crystal, symmetry, system, method, result, experimental value
RbBC4N4, "I4_1/a, No. 88", -, r2SCAN+rVV10, E_f 0.15 eV per atom, -
Mg3ZnSe4, P-43m, -, r2SCAN+rVV10, E_f -1.28 eV per atom, -
Ca3As4(101) surface, "Fdd2, No. 43", -, r2SCAN+rVV10, surface energy 0.74 J/m^2, -
CaAl2Ge2, "P-3m1, No. 164", -, r²SCAN, mass density 3.69 g cm⁻³; energy relative to competing phases -118 meV per atom; cohesive energy per atom 3.89 eV per atom; DOS(EF) 0.05 per eV per atom, -
Mo13O33, "C2, No. 5", -, r²SCAN, E_f -2.08 eV per atom, -
Cd2TeO5, "C2/c, No. 15", -, DD-RSH-CAM with spin-orbit coupling, computed bandgap 3.52 eV, -
Ag2HgSnSeS3, "Cm, No. 8", -, r²SCAN, mass density 5.78 g cm⁻³; energy relative to competing phases 6 meV per atom; cohesive energy per atom 2.89 eV per atom, -
layered hexagonal MgMoN2(10-14) surface, -, -, r²SCAN, surface energy 2.86 J/m^2, -
Tm2C2Te, C2/c, -, r²SCAN, mass density 8.49 g cm⁻³; energy relative to competing phases 2 meV per atom; DOS(EF) 0.19 per eV per atom, -
V4Al5(20-3) surface, "C2/m, No. 12", -, r²SCAN, work function Φ 3.56 eV, -
ScZr6N8(100) surface, "Fm-3m, No. 225", -, the study of adsorption in HSE06 (starting from r2SCAN's structures), HSE06 adsorption energy of H -0.832 eV, -
Sr2ZnSi, "P2_1/m, No. 11", -, r²SCAN, computed bandgap 0.00 eV, -
Zn3TeSe2, Cc, Sb on Se's site, "the study of a defect (r2SCAN+rVV10, along one configuration coordinate)", defect luminescence FWHM at room temperature 0.28 eV; defect Huang-Rhys factor S 12.8, -
rock-salt SrO, "Fm-3m, No. 225", -, HSE06, E_f -2.76 eV per atom, "formation enthalpy -592 kJ/mol, or -3.068 eV/atom (NaCl type, 298 K)"
Ba4Mo3O10(001) surface, "I4/mmm, No. 139", -, the study of adsorption in HSE06+D4 (starting from r2SCAN's structures), adsorption energy E_ads of OH calculated using HSE06 with the D4 dispersion correction -0.56 eV, -
BaCu, "P6_3/mmc, No. 194", -, r2SCAN+rVV10, atomic volume 34.8 Å3/atom, -
RhSi2O(PO4)3(01-12) surface, "P321, No. 150", -, r²SCAN, work function Φ 8.03 eV, -
CdZn4Se5, "I-4m2, No. 119", -, HSE06, computed direct band gap 2.11 eV, "Cd0.2Zn0.8Se (alloy, zincblende, F-43m): band gap 2.37 eV (film, 300 K, spectroscopic ellipsometry)"
Ca2P2S6, "P2_1/c, No. 14", -, r²SCAN, computed bandgap 3.52 eV, -
Sc2CdO, "R-3m, No. 166", -, r²SCAN, mass density 5.46 g cm⁻³; energy relative to competing phases 119 meV per atom; cohesive energy per atom 4.67 eV per atom; DOS(EF) 0.58 per eV per atom, -
AgSb, "Pmma, No. 51", -, r2SCAN+rVV10, net magnetization 0.00 μ_B/atom, -
Mg2CuZn, "Fm-3m, No. 225", -, r²SCAN, bulk modulus 68 GPa, -
Nd2PtO4, "Cmce, No. 64", -, r²SCAN, atomic volume 14.6 Å3/atom, -
HgSn3SbP, "P2_1/m, No. 11", carbon interstitial, r2SCAN+rVV10, Eb of one added C atom -2.24 eV; partial atomic volume of a single added C atom -7.1 Å³; change in total cell magnetisation on addition of one carbon atom 0.00 μB, -